Calculated properties

Q: What does r²SCAN give for Zn2SSe (space group P3m1) (-0.8% biaxial strain in the (0001) plane)?
A: The hole mass (harmonic mean over directions) is 0.399 m_e, the energy relative to the unstrained cell is 1.424 meV/atom and the mean in-plane stress, positive in tension is -1.232 GPa.

Q: What does GGA-PBEsol give for ordered Rb$_{0.5}$Li$_{0.5}$Ge (space group Imm2, no. 44)?
A: The calculated band gap is 0.42 eV.

Q: What does WC give for AgClNiP (space group R3m, no. 160) (using the AgNiPBr cell parameters)?
A: The mean Fermi velocity is 2.261 10⁵ m/s.

Task: estimate the GGA-PBEsol result for the Pd-Sn compound PdSn$_{4}$ (space group Ccce, no. 68) (-1.5% uniaxial deformation along [001]).
Answer: volume 23.4 Å³/atom
As measured, unstrained PdSn4 (Ccce) has a volume of 23.55 Å³/atom (diffraction).

Q: What does r²SCAN give for tavorite-type FFeO$_{4}$S (space group C2/c, no. 15)?
A: The net magnetic moment is 0.00 μB/atom.

Task: estimate the GFN1-xTB (tight binding) result for ordered Ge$_{0.875}$Si$_{0.125}$ (space group P3m1, no. 156) ((0001) biaxial strain, ε = +2%).
Answer: volume 24.7 Å³/atom

Q: What does r²SCAN give for ZrVS4 (space group P-3m1)?
A: The net magnetic moment is 0.17 μB/atom.

Task: estimate the GGA-PBE result for CaMgF$_{4}$ (calcium magnesium fluoride) (space group Cmmm, no. 65) (+3.6% uniaxial deformation along [100]).
Answer: lattice constant a 7.229 Å, lattice constant b 7.131 Å, lattice constant c 3.270 Å, density 2.765 g/cm³, mean distance to the nearest neighbour 2.091 Å and shortest distance from Ca to its first shell of neighbours 2.270 Å

Task: estimate the r²SCAN result for ClCuMgP (space group P4/mmm, no. 123).
Answer: volume 17.3 Å³/atom

Q: What does r²SCAN give for MgAl$_{2}$HfO$_{6}$ (magnesium aluminum hafnium oxide) (space group R32, no. 155)?
A: The formation energy is -3.24 eV/atom.

Q: What does GGA-PBEsol give for beta-Ge$_{3}$N$_{4}$ (space group P6$_{3}$/m, no. 176) ((0001) biaxial strain, ε = -2.4%)?
A: The static dielectric constant is 10.5.
Measurements on Ge3N4 (amorphous) find a static permittivity of 8 (film, vapor deposited, average over growth temperatures).

Q: What does GGA-PBE give for Mo2CuAl (space group P4/mmm) (remark: doubtful: the cell is unstable against strain in DFT)?
A: The elastic constant C11 is 212.4 GPa, the elastic constant C12 is 255.5 GPa, the elastic constant C13 is 119.2 GPa, the elastic constant C33 is 280.5 GPa and the elastic constant C44 is 104.6 GPa.

Task: estimate the PET-OMat-S (machine-learned potential) result for ZrAl2Sn (space group Pmm2) (remark: without LO-TO splitting).
Answer: highest zone-center phonon frequency 256 cm-1

Task: estimate the GGA-PBE result for a sheet of Al2NCl (+0.75% biaxial strain in its plane).
Answer: calculated band gap 2.50 eV

Q: What does HSE give for Ga2AlBN4 (space group Cm) (at 3 GPa)?
A: The calculated smallest direct gap is 3.060 eV.

Task: estimate the PET-MAD-S 1.6+D3(BJ) (machine-learned potential) result for wurtzite HgTe (space group P63mc) (+1.5% biaxial strain in the (11-20) plane, other dimensions held) (remark: without LO-TO splitting).
Answer: highest zone-center phonon frequency 136 cm-1
When HgTe (zinc blende, F-43m) is measured, the highest zone-centre phonon is 116 cm⁻¹ (film, 1.5 K, resonant Raman scattering).

Task: estimate the PBE+D3(BJ) result for AsB$_{3}$Ga$_{3}$N$_{5}$ (space group P3m1, no. 156).
Answer: lattice constant a 2.801 Å, lattice constant c 17.57 Å, density 5.374 g/cm³, mean distance to the nearest neighbour 1.747 Å, shortest distance from As to its first shell of neighbours 2.453 Å and longest distance from As to its first shell of neighbours 2.453 Å

Task: estimate the GGA-PBEsol result for GeSiO4 (space group C2).
Answer: mean electron effective mass 0.64 m_e

Q: What does GGA-PBE give for Na2HgO2 (space group I4/mmm) (+3.6% shear strain between [100] and [001])?
A: The energy relative to the unstrained cell is 0.875 meV/atom and the shear stress is 0.459 GPa.

Q: What does PBE+D3(BJ) give for ordered GaSe$_{0.625}$S$_{0.375}$ (space group P3m1, no. 156) (remark: without LO-TO splitting)?
A: The highest zone-center phonon frequency is 335 cm-1.

Task: estimate the GGA-PBE result for the Fe-Co-Pt-Ni compound Fe$_{2}$CoPt$_{3}$Ni$_{2}$ (space group Pmm2, no. 25).
Answer: net magnetic moment 1.30 μB/atom

Task: estimate the GGA-PBEsol result for Sn2ZrSiGe4 (space group Cm) (Cm order with 0% unlike pairs).
Answer: density of states within about 0.4 eV of the Fermi level 0.326 states/eV per atom and energy relative to the Pm order -150.0 meV/atom

Q: What does MACE-MPA-0 (machine-learned potential) give for a sheet of WTe2 (+3% biaxial strain in its plane) (remark: without LO-TO splitting)?
A: The highest zone-center phonon frequency is 225 cm-1.

Q: What does HSE06@PBE give for Al$_{2}$O$_{4}$Zn spinel?
A: The calculated band gap is 5.95 eV.